Within DFT-PBEsol, Pb2LaTaO6 (C2/m) is found to have a volume of 15.3 Å³/atom. Within r2SCAN+rVV10, GeBi3InTe7 (P3m1) (at 1 GPa) is found to have a volume of 31.8 Å³/atom. monoclinic Sn₄S₅Se₃ (Cm, no. 8) (under 2 GPa) was studied in PBE+D3(BJ), where its volume equals 22.5 Å³/atom. Within PET-MAD-S 1.6 (machine-learned potential), tetragonal Zr₂Nb₃C₂N₃ (I4mm, no. 107) ((100) biaxial strain, ε = -3%) is found to have a volume of 11.2 Å³/atom. tetragonal SrCaZrTiO₆ (I4̄, no. 82) was studied in DFT (LDA), where its volume equals 12.0 Å³/atom. Experimentally, Si3N4 (P63/m) has a volume of 10.39 Å³/atom (200 K, diffraction). beta-silicon nitride (P6₃/m, no. 176) was studied in PET-OMAD-S (machine-learned potential), where its volume equals 10.5 Å³/atom. Within DFT-PBEsol, In4GaP3Sb2 (R3m) is found to have a volume of 27.8 Å³/atom. Rb2PdCl4 (P4/mmm) (+1.6% biaxial strain in the (001) plane) was studied in DFT-PBE, where its volume equals 34.9 Å³/atom. Within SevenNet-0 (machine-learned potential), monoclinic Y₃Sc₂InN₆ (Cm, no. 8) is found to have a volume of 13.4 Å³/atom. Within PET-OMat-S (machine-learned potential), hexagonal GaNbC₂ (P6₃mc, no. 186) is found to have a volume of 13.7 Å³/atom. Within PBE+U, SrCo4BiO7 (Cmc21) is found to have a volume of 14.3 Å³/atom. Sn2S3Se (Cm) (+1.5% biaxial strain in the (100) plane) was studied in PBE+D3, where its volume equals 24.6 Å³/atom.